Computed values

Within PBE0, LaZrF7 in No. 4 is found to have a volume of 18 Å³ per atom.

chromium diboride in No. 65 was studied in r²SCAN, where its volume equals 8 Å³ per atom. When CrB2 (P6/mmm) is measured, the volume is 7.82 Å³/atom (diffraction).

Within r²SCAN, Ti3TaC4 in No. 123 is found to have a volume of 10 Å³ per atom.

Within r2SCAN+rVV10, VTe3 in No. 63 is found to have a volume of 25 Å³ per atom.